Calculations on Cs2BiSb (cesium bismuth antimonide) (space group P2_12_12_1) (temperature: 300) with Boltzmann equation in the hybrid HSE06 yield a κ_l,avg (HSE06, T = 300 K) of 0.23 W m-1 K-1, a lowest directional lattice thermal conductivity at 300 K from the Boltzmann transport equation with HSE06 of 0.18 W m-1 K-1, a κ_ph anisotropy ratio (max/min, 300 K, HSE06-BTE) of 1.81, an avg. phonon linewidth/frequency (300 K, BTE, HSE06) of 4.55 % and a ratio of coherences' conductivity κ_C to total lattice thermal conductivity at 300 K (Boltzmann equation, HSE06) of 24.40 %.

With r2SCAN, we obtain for LiSc2CoC4 (lithium scandium cobalt carbide) (space group Immm) a net magnetic moment μ of 0.00 Bohr magnetons per atom.

Calculations on AgHg2AlTe4 (silver mercury aluminum telluride) (space group I-42m) (temperature: 300) with Boltzmann equation in r²SCAN+rVV10 yield a Tr(κ_L)/3 at 300 K from DFT (r2SCAN) and the Boltzmann transport equation of 0.56 W m-1 K-1, a minimum principal component of κ_ph(300 K) from the BTE at the r²SCAN level of 0.43 W m-1 K-1, a κ_L,max/κ_L,min at 300 K (r2SCAN, BTE) of 1.46, an average phonon broadening relative to mode frequency at 300 K from the BTE with the r2SCAN functional of 7.41 % and a proportion of κ_L due to wave-like phonon tunnelling at 300 K (Boltzmann equation, r2SCAN) of 17.14 %.

Calculations on MgZn(CN2)2 (space group I-42d) with r²SCAN+rVV10 yield an E_f of -0.41 eV per atom.

With r2SCAN, we obtain for Be2GeSiP4 (space group Pc) a bulk modulus B_0 of 95 GPa.

With phonons at Γ and the response to a field (r²SCAN), we obtain for ZnRh2O4 spinel (temperature: 900, bands: hse06, carriers: electrons, doping: 19) a total (electronic + ionic) dielectric constant passed to AMSET of 11.0 and an effective phonon energy for polar optical scattering of 60 meV.

With perturbation theory (r²SCAN), we obtain for corundum-type In2O3 (space group R-3c) (temperature: 900, bands: hse06, carriers: electrons, doping: 19) an ε_∞ (AMSET input) of 4.5.

With r2SCAN, we obtain for ordered Mg0.125Zn0.875Se (space group F-43m) a volume of 23.2 A^3/atom.

With r²SCAN+rVV10, we obtain for Sn3Te2Se (space group Cmc2_1) a volume of 30.7 A^3/atom.

Calculations on SrMn(CO3)2 (space group P-31c) with r²SCAN+U yield a calculated band-gap energy of 4.29 eV.

Calculations on NiFeF4 (nickel iron fluoride) (space group Cmmm) (temperature: 300) with r²SCAN+U (remark: without scattering by spins) yield a largest eigenvalue of κ_lat (r2SCAN+U, phonon BTE, T = 300 K) of 13.23 W m-1 K-1, an average lattice thermal conductivity of the isotopically pure crystal at 300 K (BTE, r2SCAN+U) of 9.53 W m-1 K-1, a lattice thermal conductivity along the a axis at 300 K from the Boltzmann transport equation with r2SCAN+U of 7.28 W m-1 K-1, a b-axis κ_L at 300 K from the phonon BTE with r2SCAN+U of 7.94 W m-1 K-1 and a c-axis lattice thermal conductivity at 300 K from the Boltzmann transport equation with r2SCAN+U of 13.23 W m-1 K-1.

Calculations on LiBO2 (space group C2/m) (gap: HSE06, wavelength: 589, thickness: 500) with r²SCAN with independent particles and HSE06's gap, at long wavelengths yield a static refractive index in the independent-particle approximation of 1.60 and a Δn(ω→0) in the IPA of 0.243.

Calculations on the (001) facet of Cs2Cr3Te4 (cesium chromium telluride) (space group C2/c) with r2SCAN yield a specific surface energy of 0.07 J m⁻².

Calculations on La3Lu5Pd4 (space group Pm) with r2SCAN yield a volumetric mass density of 9.27 g cm⁻³, a ΔE vs. competing phases of 32 meV atom⁻¹, a cohesive energy E_c of 4.76 eV per atom and a DOS at E_F of 0.73 per eV per atom.

With Boltzmann equation in PET-MAD, on a structure that the potential relaxed and DFT didn't, we obtain for CdGa2SiP4 (space group I-42m) (temperature: 300) a Tr(κ_L)/3 at 300 K (BTE, ML interatomic potential) of 19.48 W m-1 K-1, a largest eigenvalue of the κ_l tensor at 300 K (MLIP + BTE) of 20.59 W m-1 K-1, a smallest eigenvalue of κ_lat (ML potential, phonon BTE, T = 300 K) of 17.25 W m-1 K-1, a max-to-min anisotropy ratio of the phonon thermal conductivity at 300 K from BTE calculations with a machine-learned force field of 1.19, a mean phonon thermal conductivity κ_ph at 300 K for isotopically pure material (Boltzmann transport, machine-learned force field) of 20.18 W m-1 K-1 and an avg. phonon linewidth/frequency (300 K, BTE, ML potential) of 0.79 %.

With r2SCAN, we obtain for intermetallic CaIn4Pb4(100) (space group I4/mmm) an electron work function of 3.81 eV.

Calculations on BS (space group P6_3/mmc) with HSE06+D3 yield a net magnetic moment μ of 0.00 Bohr magnetons per atom.

With isotropic Eliashberg theory in r²SCAN, we obtain for Be5Al3B4 (beryllium aluminum boride) (space group P-43m) (spin-orbit: if heavy) a r2SCAN-based isotropic Migdal–Eliashberg critical temperature corrected for spin-orbit interaction where applicable of 0.0 K.

Calculations on ScTaO4 (scandium tantalum oxide) (space group I4_1md) with r2SCAN yield a volumetric mass density of 6.76 g cm⁻³ and a cohesive energy E_c of 7.34 eV per atom.

With r2SCAN, we obtain for NbC8 (niobium carbide) (space group P6/mmm) a bulk modulus B_0 of 218 GPa.

Calculations on Be3SiAs2Se2 (space group P-4m2) with r2SCAN yield an E_f of -0.60 eV per atom.

With r²SCAN+rVV10, we obtain for the (031) surface of Ir3Ge2Te (space group Pnma) an electron work function of 4.74 eV.

With the Bethe-Salpeter equation (on r²SCAN's bands, from G0W0's gap), with any spin-orbit correction, we obtain for NaMgScTeSe2 (space group R3m) (gap: G0W0) a lowest bright exciton energy (incl. any SOC shift) of 2.35 eV.

Calculations on TiVC2 (space group Pmmn) (spin-orbit: if heavy) with r2SCAN yield an α²F-weighted log-average phonon energy from r2SCAN, including any correction for SOC of 30.7 meV, a defect-free London length λ_L of 54 nm, a r2SCAN superconducting coherence length in the clean limit, including any spin-orbit correction of 27 nm, a r2SCAN pairing gap variation over the Fermi surface, with spin-orbit correction if any of 70 % and a r2SCAN λ⟨ω²⟩ with spin-orbit correction where applied of 1483 meV².

Calculations on alpha-quartz SiO2 (space group P3121) with r2SCAN yield a volume of 12.6 A^3/atom. In experiments on it, the volume is 12.58 Å³/atom (diffraction).

With HSE06, we obtain for NaY3Se4 (space group I4/mmm) a calculated band-gap energy of 0.00 eV.

Calculations on KSr2Ta3O9 (space group P-3m1) with r2SCAN yield a net magnetic moment μ of 0.00 Bohr magnetons per atom.

With r2SCAN, we obtain for Cu2Zn3Se5 (copper zinc selenide) (space group R3m) an E_f of -0.56 eV per atom.

With Eliashberg theory (on r²SCAN's linear response, with PBEsol's spin-orbit correction), we obtain for TaVNiB2 (tantalum vanadium nickel boride) (space group Imm2) (spin-orbit: if heavy) a r2SCAN-based isotropic Migdal–Eliashberg critical temperature corrected for spin-orbit interaction where applicable of 0.0 K, an anisotropic Migdal–Eliashberg critical temperature T_c (r²SCAN, SOC-corrected where applicable) of 0.0 K, a λ_e-ph of 0.25, an ω_log of 35.6 meV, a Sommerfeld coefficient γ (r2SCAN, SOC-corrected where applicable) of 7.31 mJ/(mol K²) and a r2SCAN λ⟨ω²⟩ with spin-orbit correction where applied of 518 meV².

With r²SCAN+U, we obtain for LaNpO4 (lanthanum neptunium oxide) (space group R-3m) a maximum phonon frequency ω_max at the Gamma point (no NAC) of 604 cm-1, a relative contribution of the strongest band to the total infrared intensity of 58 %, a maximum IR mode intensity of 3483 km/mol per formula unit, a total IR intensity per unit volume of 72.55 km/mol per Å³ and a position of the strongest IR band of 296 cm-1.

Calculations on ordered Mg0.125Cd0.875Te2 (space group P-4) with phonons at Γ and the response to a field (r²SCAN+rVV10) yield a total (electronic + ionic) dielectric constant passed to AMSET of 12.5 and an effective phonon energy for polar optical scattering of 16 meV.

With r²SCAN+rVV10, we obtain for VTeCl3OF4 (space group Cm) an E_f of -2.02 eV per atom.